[SCAN+rVV10] FHMg4N2 (Imma, no. 74): median ħω of optical transitions = 7.229 eV
[r2SCAN] Ti2AgAl3 (Amm2), neutral Ag-on-Al antisite (site 2 of 3), 36-atom cell: mean outward NN displacement Δr around the defect = 0.014 angstrom, greatest distance moved by any host atom = 0.115 angstrom
[PBE0] Ca3OSn (P4/mmm, no. 123): theoretical VBM–CBM gap = 0.86 eV
[HSE06] Ba3LaY3O9 (R3): D_calc = 5.660 g/cm^3, average nearest-neighbour interatomic distance = 2.313 angstrom, lattice parameter a = 6.111 angstrom, c lattice constant = 26.17 angstrom, avg. distance from Y to its 6 NNs = 2.293 angstrom, avg. distance from La to its 6 NNs = 2.419 angstrom
[HSE06] Ba3Bi2Li3Sb (P-62m, no. 189): reciprocal of the direction-averaged inverse hole effective mass = 0.213 mₑ
[r2SCAN] As3V5 (C2/c, no. 15), P replacing As (P_As) (next to 2 As and 8 V), 1 out of 12: lattice parameter a = 10.58 angstrom, unit-cell parameter b = 9.403 angstrom, c lattice constant = 4.850 angstrom, average nearest-neighbor distance at the 10-coordinate dopant site = 2.478 angstrom, relative change in volume per atom = -1.110 %
[LDA+U] kaliochalcite (Cu2H3KO10S2): largest atomic spin magnetic moment = 0.693 Bohr magnetons
[PET-OMat-S (machine-learned potential)] Ge2Ti (P2_1/m, no. 11): mean atomic volume = 16.4 Å³ per atom [measured: Ge2Ti (Fddd): volume = 15.97 Å³/atom (diffraction)]
[r2SCAN] Sc3Ni2In4 (P-6), Pb substituting for In (11-fold site), 1 in 12: lattice parameter a = 7.533 angstrom, c lattice constant = 3.546 angstrom, average nearest-neighbor distance at the 11-coordinate dopant site = 3.163 angstrom, relative change in volume per atom = 0.933 %
[PBEsol+DMFT] AsNiO4 (I4_1md, no. 109): largest screened d-shell local moment in the paramagnetic phase = 0.844 Bohr magnetons, highest instantaneous on-site magnetic moment of the d electrons = 1.410 Bohr magnetons, mass enhancement m*/m = 3.369
[PET-OMat-S (machine-learned potential)] In12La3Mg (P4/mmm, no. 123), Hf replacing La (Hf_La) (site 1 of 2), 1 out of 6: substitution energy E_sub = 1.69 eV
[HSE06] CuHoS2 (Pnma, no. 62), (100)-oriented surface, film 6.7 angstroms in thickness (remark: not the ground state): largest atomic spin magnetic moment = 3.984 Bohr magnetons
[HSE06] GeO2 (I4/m), V substituting for Ge, 12.5% V: theoretical highest occupied to lowest unoccupied eigenvalue gap = 3.081 eV, net μ_spin per cell = 1 Bohr magnetons, largest atomic spin magnetic moment = 0.847 Bohr magnetons
[DSH] AsF5K2O (I4mm, no. 107): theoretical VBM–CBM gap = 9.34 eV
[HSE06] Ir4ZnSn7 (Amm2), middle pair: electronic density of states near the Fermi level (within about 0.4 eV) = 0.434 states/eV per atom
[PET-MAD-S 1.6 (machine-learned potential)] Hf4P5 (I4/m, no. 87): compression modulus = 107 GPa